Calculated properties

ScZr2NbN4 (space group P63/mmc); r²SCAN; density ρ 6.80 g/cm³; signed distance to the hull of all other phases (positive above) 104 meV atom⁻¹; atomization energy per atom 6.93 eV per atom; electronic DOS g(E_F) 0.26 per eV per atom
V2MoO7 (space group Pa-3); r²SCAN; calculated energy band gap 0.00 eV
MgGeN2 (space group I-42d); r²SCAN; density ρ 4.42 g/cm³; signed distance to the hull of all other phases (positive above) 26 meV atom⁻¹; atomization energy per atom 4.49 eV per atom [observed: MgGeN2 (Pna21): density = 4.41 g/cm³ (X-ray density, X-ray powder diffraction)]
Cr3Si-type V3Pt(210) slab; r²SCAN; work function Φ 4.30 eV
Na2TaNbTe4 (space group P-6m2); r2SCAN+rVV10; formation enthalpy -0.70 eV per atom
SiO(SO4) (space group P2_12_12_1); HSE06; n-type Fermi surface complexity factor N_v*K* from HSE06 1; HSE06 conduction-band effective mass in the light-mass direction 0.47 m_e; HSE06 conduction-band effective mass in the heavy-mass direction 0.59 m_e; minimum vertical separation between the two lowest conduction bands near the CBM (HSE06) 1.1 eV; assured electron Fermi-surface complexity factor N_v*K* at the HSE06 level 1; assured electron density-of-states effective mass (HSE06) 0.51 m_e
ScZrBi2 (space group Pmma); r2SCAN+rVV10; net magnetization 0.00 μ_B/atom
Li8Sr3Ca3Si4N12 (space group P1); an estimate of Ce³⁺'s light (PBEsol ΔSCF and a learned potential's force constants, scaled to measurement); est. Ce(III) 5d-to-4f transition energy in emission 1.38 eV